DFT results

formula	space group	system	functional	remark	average volume per atom [A^3/atom]	measured
CsPtO6I	P312	-	GGA-PBEsol	-	17.6	-
rhombohedral BaTiO3	R3m	-	r²SCAN	-	13.0	volume = 12.84 Å³/atom (diffraction)
cubic ZrMnCoGe	F-43m, No. 216	+1.5% biaxial strain in the (001) plane	SevenNet-0 (machine-learned potential)	-	14.3	-
MgSe	P4/nmm	-	MACE-MPA-0+D3(BJ) (machine-learned potential)	doubtful: it relaxed to a cell whose proportions differ from the given one's by over 8%	22.4	-
Cd5ZnSeS3Te2	Cm	-	r²SCAN	-	28.0	-
ZrS2	Fd-3m	-	GGA-PBEsol	-	22.7	-
orthorhombic AuSnSb2	Cmmm, No. 65	at 2 GPa	r²SCAN	-	25.1	-
orthorhombic BaMnN3	Cmcm, No. 63	-	HSE	-	14.5	-